Task: estimate the r2SCAN meta-GGA result for AlW₆O₁₅F₆ (space group #148).
Answer: smallest principal plasma frequency ħω_p 1.97 eV, ratio of the two largest principal plasma energies (smaller/larger) 1, flat-surface solar absorptance 56 %, daylight transmittance at a film thickness of 200 nm 27 %, negative of the ratio of the real to the imaginary part of the permittivity at 555 nm 0.00 and 555 nm reflectivity 11 %

Task: estimate the r2SCAN meta-GGA result for Ca2BeSi2O7 (space group P-421m).
Answer: B_0 118 GPa

Q: What does r2SCAN meta-GGA give for Mg₃Ta₆O₁₁ (space group #164)?
A: The orientationally averaged coefficient of linear thermal expansion α_L at 300 K from fully quasiharmonic r²SCAN calculations is 5.4 ppm/°C, the r²SCAN fraction of the positive part of CTE(300 K) compensated by modes with γ_i < 0 is 1 % and the lattice heat conductivity over linear thermal expansivity (λ_lat/α) at 300 K with the r2SCAN functional is 3.31 MW/m.

Q: What does r2SCAN, with independent particles give for V2H (space group P42/mnm)?
A: The optical constant k of the film at 365 nm is 3.91 and the Re(ñ) of the film at 365 nm is 3.04.

Task: estimate the r2SCAN meta-GGA result for the (100) surface of Co₅B₁₆ (space group #51) (nonmagnetic calculation).
Answer: surface energy γ 2.29 J m-2

Task: estimate the r2SCAN+rVV10 result for the (30-1) surface of SnGeS₂ (space group #11).
Answer: surface energy γ 0.34 J m-2

Measurements on CrF2 (P21/c) find a volume of 12.96 Å³/atom (diffraction).
Q: What does r2SCAN meta-GGA give for CrF₂ (chromium(II) fluoride) (space group #136)?
A: The atomic volume is 13.8 A^3/atom.

Q: What does r2SCAN meta-GGA give for V₂Mo₂C₃ (space group #139)?
A: The elastic shear modulus is 189 GPa and the Young's modulus of elasticity is 469 GPa.

Task: estimate the Boltzmann equation in r2SCAN result for Ag₂AuGe₂Si₃P₆ (space group #8).
Answer: off-diagonal share of the lattice thermal conductivity at 300 K from r2SCAN Boltzmann transport 3.34 % and mean relative spectral width of the phonon modes at 300 K from Boltzmann transport theory at the r²SCAN level 1.54 %

Q: What does r2SCAN meta-GGA give for Ca3Mg5Zn10 (space group Cc)?
A: The calculated band gap is 0.00 eV.

Task: estimate the r2SCAN+rVV10 result for the (100) surface of KMoOCl₅ (space group #12).
Answer: surface energy γ 0.11 J m-2

Q: What does TASK give for chalcopyrite cadmium silicon arsenide?
A: The calculated energy difference ΔE_g between the smallest direct and fundamental band gaps in TASK is 0.00 eV.